RuCo2NiSi8 (No. 10) by PBE → average distance between Co and its 8 nearest neighbours 2.332 Å
TiCl3, sheet by RPBE → electron affinity χ 5.1 eV
wurtzite ZnSe (P63mc), (10-10) surface, 3.5 Å film by HSE06+D3(BJ) → electron affinity χ 3.1 eV [experiment: ZnSe (cubic, F-43m): electron affinity 4.09 eV]
ordered Na0.5Li1.5S (No. 227), S_i^×, 24-atom cell by PBE0 → calculated max. energy gap near E_F 2.202 eV, calculated highest occupied to lowest unoccupied eigenvalue gap 0.000 eV, net spin magnetic moment per cell 2 Bohr magnetons, maximum local spin moment 0.406 Bohr magnetons
NbC (niobium carbide) (No. 139), B_C, under +1.6% of biaxial strain in the (001) plane, 1 in 16 by PBE → cell parameter a 3.221 Å, c lattice constant 4.463 Å, average distance from the impurity site to the 6 nearest atoms 2.282 Å, ΔV_atom/V_atom 0.147 %
Ti2HgSn (No. 47), Bi_Sn, 25% Bi by PBEsol → cell parameter a 3.020 Å, b-axis length 4.114 Å, c lattice constant 5.956 Å, average distance from the impurity site to the 12 nearest atoms 3.002 Å, ΔV_atom/V_atom 1.657 %
CrSiTe3 (chromium silicon telluride) (No. 148), two-dimensional crystal, 2 layers by LDA → electron affinity χ 4.7 eV
Rh (Fm-3m), (110) surface, 10.7 Å film by PBE → work function 4.3 eV [experiment: work function 4.8 eV ((110) face)]